{"formula": "NiSi2Zr(100) slab", "sg": "Pmn21, orthorhombic", "case": "7.7 Å thin film", "xc": "PBEsol", "density of states within about 0.2 eV of the Fermi level [states/eV per atom]": 0.342}
{"formula": "Ni(111) slab", "case": "10.0 Å thin film", "xc": "PBEsol", "density of states within about 0.2 eV of the Fermi level [states/eV per atom]": 1.732, "spin polarisation near the Fermi level [%]": -80.95, "largest spin moment on one atom [μB]": 0.694}
{"formula": "B33 ZrNi", "sg": "Cmcm", "case": "(010) surface, 9.9 Å film", "xc": "PBE", "density of states within about 0.2 eV of the Fermi level [states/eV per atom]": 0.897}
{"formula": "Cu3Au-type MnPt3(111) slab", "case": "11.3 Å thin film", "xc": "PBE", "density of states within about 0.2 eV of the Fermi level [states/eV per atom]": 0.912, "spin polarisation near the Fermi level [%]": 7.38, "largest spin moment on one atom [μB]": 4.022}
{"formula": "1T-Se2Ti", "sg": "P-3m1, trigonal", "case": "nanosheet, 1 ML", "xc": "PBE", "density of states within about 0.2 eV of the Fermi level [states/eV per atom]": 0.304}
{"formula": "C2HfTa(11-20) slab", "sg": "R-3m, rhombohedral", "case": "8.0 Å thin film", "xc": "PBEsol", "density of states within about 0.2 eV of the Fermi level [states/eV per atom]": 0.278}
{"formula": "Co", "sg": "Fm-3m", "case": "(110) surface, 4.9 Å film", "xc": "LDA", "density of states within about 0.2 eV of the Fermi level [states/eV per atom]": 1.240, "spin polarisation near the Fermi level [%]": -69.51, "largest spin moment on one atom [μB]": 1.798}
{"formula": "O2V(R)", "case": "(100) face, 4.6 Å thin film", "xc": "LDA", "remark": "doubtful", "density of states within about 0.2 eV of the Fermi level [states/eV per atom]": 0.977}
{"formula": "CoFe3NiPd(010) slab", "sg": "Cm, monoclinic", "case": "3.6 Å thin film", "xc": "r2SCAN", "density of states within about 0.2 eV of the Fermi level [states/eV per atom]": 0.859, "spin polarisation near the Fermi level [%]": -71.64, "largest spin moment on one atom [μB]": 3.176}
{"formula": "AuSe2Tl(100) slab", "sg": "I-4m2, tetragonal", "case": "9.2 Å thin film", "xc": "PBEsol", "density of states within about 0.2 eV of the Fermi level [states/eV per atom]": 0.347}
{"formula": "Al3CuNi", "sg": "P-3m1, trigonal", "xc": "r2SCAN", "density of states within about 0.2 eV of the Fermi level [states/eV per atom]": 0.172}
{"formula": "As2Br2PtTa", "sg": "Pm, monoclinic", "xc": "PBE+D3(BJ)", "density of states within about 0.2 eV of the Fermi level [states/eV per atom]": 0.365}
{"formula": "L10 FeNi", "lab value": "FeNi (alloy, Fm-3m): ordered moment 2.6 μB (for Fe, neutron diffuse scattering)", "xc": "r²SCAN+rVV10", "density of states within about 0.2 eV of the Fermi level [states/eV per atom]": 0.595, "mean Fermi velocity [10⁵ m/s]": 5.347, "spin polarisation near the Fermi level [%]": -56.20, "largest spin moment on one atom [μB]": 2.963}
{"formula": "CoPdSi2(001) slab", "sg": "P21, monoclinic", "case": "14.0 Å thin film", "xc": "PBE", "density of states within about 0.2 eV of the Fermi level [states/eV per atom]": 0.437}
{"formula": "AlCNbTi(10-10) slab", "sg": "P-3m1, trigonal", "case": "8.0 Å thin film", "xc": "PBEsol", "density of states within about 0.2 eV of the Fermi level [states/eV per atom]": 0.654}
{"formula": "rock-salt NZr(001) slab", "sg": "Fm-3m, cubic", "case": "6.9 Å thin film", "xc": "LDA", "density of states within about 0.2 eV of the Fermi level [states/eV per atom]": 0.319}